[HSE06@PBE] Cd5Zn2SSe6 (space group R3m): calculated maximum bandgap in the neighbourhood of the Fermi energy = 1.433 eV, calculated ε(lowest unoccupied) − ε(highest occupied) = 1.433 eV
[HSE06 hybrid DFT] La₂Y₂N₃F₃ (space group Pm, monoclinic): calculated maximum bandgap in the neighbourhood of the Fermi energy = 2.254 eV, calculated ε(lowest unoccupied) − ε(highest occupied) = 2.254 eV
[PBE0@PBE] ZrNCl (space group R3̄m, rhombohedral): calculated maximum bandgap in the neighbourhood of the Fermi energy = 3.676 eV, calculated ε(lowest unoccupied) − ε(highest occupied) = 3.676 eV [measured: band gap = 3.0 eV]
[r2SCAN meta-GGA] Na₂PdC₂ (space group P3̄m1, trigonal), neutral C-site vacancy (VC), 30-atom supercell: calculated maximum bandgap in the neighbourhood of the Fermi energy = 0.468 eV, calculated ε(lowest unoccupied) − ε(highest occupied) = 0.468 eV [measured: undoped Na2PdC2 (P-3m1): smallest direct gap = 2.09 eV (powder, diffuse reflectance)]